Calculated properties

## HfTi3Si2C6 (P3m1)
MACE-MPA-0 (machine-learned potential) results
remark: without LO-TO splitting
highest-frequency Γ mode without LO–TO splitting: 680 cm^-1

## cubic InMg<sub>3</sub>Pt<sub>2</sub> (Pn-3m)
WC results
remark: doubtful
average DOS within approximately ±0.4 eV of the Fermi level: 0.392 states/eV per atom

## tetragonal AsIn<sub>2</sub>N (P-4m2), -1.6% equibiaxial strain in (001)
DFT (PBEsol) results
average DOS within approximately ±0.2 eV of the Fermi level: 0.230 states/eV per atom
mean Fermi velocity ⟨v<sub>F</sub>⟩: 3.139 10⁵ m/s
total energy per atom referenced to zero strain: 3.189 meV/atom
direction-averaged in-plane stress σ<sub>ip</sub> (positive for tension): -1.498 GPa

## tetragonal AcBrS (P4/nmm), ε = +2.4% along [001], all other strain components zero
r²SCANh results
computed E<sub>g</sub> (direct): 4.445 eV
total energy per atom referenced to zero strain: 4.697 meV/atom
σ (uniaxial, tension positive): 2.010 GPa

## rhombohedral As<sub>2</sub>BaGa<sub>2</sub>O<sub>7</sub> (R32)
r²SCAN+D3(BJ)-ATM results
remark: doubtful: it includes the strain energy of another functional's geometry
formation energy: -2.04 eV per atom

## hexagonal Mg<sub>2</sub>Y (P6/mmm)
DFT (LDA) results
cell volume per atom: 24.4 A^3/atom
experimental value: Mg2Y (P63/mmc): volume 25.47 Å³/atom (diffraction)

## orthorhombic NiGe (Pnma), -1% biaxial strain in the (001) plane
DFT (r2SCAN) results
computed band gap E<sub>g</sub>: 0.00 eV

## InGa2As3 (P63mc), on the lattice of InGa2P3
r²SCAN0 results
computed E<sub>g</sub> (direct): 2.150 eV

## rhombohedral AgGaS<sub>2</sub> (R3m)
DFT (r2SCAN) results
formation energy: -0.48 eV per atom
experimental value: AgGaS2 (I-42d): formation enthalpy -302.8 kJ/mol (298 K, EMF)

## wurtz-stannite AgCd<sub>2</sub>GaS<sub>4</sub>
hybrid DFT (HSE06) results
computed band gap E<sub>g</sub>: 2.22 eV
experimental value: optical gap 2.15 eV (orthorhombic, 300 K)

## rhombohedral AsGaSZn (R3m)
PET-MAD-S 1.6 (machine-learned potential) results
cell volume per atom: 21.4 A^3/atom

## trigonal O<sub>3</sub>Ti<sub>5</sub>Zr (P31m)
SevenNet-0 (machine-learned potential) results
bulk elastic modulus: 187 GPa

## rhombohedral AsBIn<sub>3</sub>P<sub>3</sub> (R3m)
hybrid DFT (HSE06) results
formation energy: -0.01 eV per atom

## NaPdO6Br (P312)
DFT (LDA) results
G<sub>H</sub>: 39.95 GPa
VRH-averaged elastic modulus E: 101.9 GPa
elastic stiffness constant C<sub>11</sub>: 240.0 GPa
elastic stiffness constant C<sub>12</sub>: 108.9 GPa
elastic stiffness constant C<sub>13</sub>: 30.01 GPa

## cubic AlBa<sub>2</sub>O<sub>6</sub>Ta (Fm-3m)
DFT (r2SCAN) results
cell volume per atom: 12.7 A^3/atom

## BaAg2Ge2 (I4/mmm)
WC results
cell volume per atom: 22.2 A^3/atom
experimental value: volume 22.42 Å³/atom (diffraction)